Calculated properties

formula  symmetry  system  experiment  functional  remark  highest-frequency Γ mode without LO–TO splitting [cm^-1]
Al3BP3N  Pmm2  -  -  DFT-PBEsol  without LO-TO splitting  695
InNiVBr6  P312  -  -  DFT-r2SCAN  not the ground state; without LO-TO splitting  223
ZnSc4P4S  R3m  -  -  DFT-HSE06  without LO-TO splitting  407
Ti3Pd5  P4/mmm  -0.8% equibiaxial strain in (110)  -  DFT-r2SCAN  without LO-TO splitting  268
AgCuAl2  R3m  -  -  PET-OMat-S (machine-learned potential)  without LO-TO splitting  294
MgHfPd2  Fm-3m  +2% equibiaxial strain in (111)  -  DFT-HSE06  without LO-TO splitting  273
MoPtS2Se2  P-6m2  -  -  r2SCAN+D3(BJ)  without LO-TO splitting  341
CdHgSTe  R3m  -3.6% equibiaxial strain in (10-10)  -  DFT-PBEsol  without LO-TO splitting  290
CdZn4S2Te3  R3m  +1.6% equibiaxial strain in (10-10)  -  Stillinger-Weber (force field)  without LO-TO splitting  409
Sn2Ge3S2Se3  R3m  [0001] axis strained uniaxially by -0.75%  -  DFT-PBEsol  doubtful: it relaxed to a cell whose proportions differ from the given one's by over 8%; without LO-TO splitting  239
Fr2CuAgTiS4  C222  [010] axis strained uniaxially by -1%  -  DFT-r2SCAN  without LO-TO splitting  420
Ga4PAs3  I-42m  -  -  DFT-PBEsol  without LO-TO splitting  346
Ag2CdGeTe2Se2  C2  -0.75% biaxial strain in the (100) plane  -  DFT-PBEsol  without LO-TO splitting  250
Cs2Bi2O5  P1  -  -  MACE-MPA-0+D3(BJ) (machine-learned potential)  without LO-TO splitting  542
Ga4AlP5  Imm2  -  -  GFN1-xTB (tight binding)  without LO-TO splitting  384
3R-CuInO2  -  -  highest zone-centre phonon 678 cm⁻¹ (3-layer polytype, powder, Raman)  MACE-MPA-0 (machine-learned potential)  without LO-TO splitting  581
NiIn2  P4/mmm  -  -  DFT-PBEsol  without LO-TO splitting  216
Sc2Au2C  R-3m  -  -  PET-OMat-S (machine-learned potential)  without LO-TO splitting  488
TaW2S4  C2/m  on the lattice of VW2S4  -  DFT-r2SCAN  without LO-TO splitting  401
MgZnAl  I4mm  -  -  DFT-PBEsol  without LO-TO splitting  248
K2MgSnTe4  I-42m  -  -  vdW-DF2  without LO-TO splitting  227
W2RuPt  P4/mmm  -  -  PET-MAD-S 1.6 (machine-learned potential)  without LO-TO splitting  219
CsZn4BiAs2  P4/mmm  at a pressure of 2 GPa  -  DFT-r2SCAN  without LO-TO splitting  221
TaBiO5  P4/n  -  -  r2SCAN+D3(BJ)  without LO-TO splitting  800
CuHg2InSe4  I-42m  -  -  DFT-r2SCAN  without LO-TO splitting  196
TaPd2  Immm  -1.5% equibiaxial strain in (100)  -  DFT-r2SCAN  without LO-TO splitting  217
HfGeO4  C2/m  -  -  SevenNet-0 (machine-learned potential)  without LO-TO splitting  894
Cd3TiRh4  P4/mmm  -  -  DFT-HSE06  without LO-TO splitting  239
CsRb2Au3Sb2  R-3m  -  -  PET-OMAD-S+D3(BJ) (machine-learned potential)  without LO-TO splitting  202
In6NP2As3  P3m1  +1% equibiaxial strain in (0001)  -  DFT-PBEsol  without LO-TO splitting  484
SiNH6F  R3m  -  -  rVV10  without LO-TO splitting  2856
ZrNiGeSi  Pmn21  -  -  DFT-PBEsol  without LO-TO splitting  356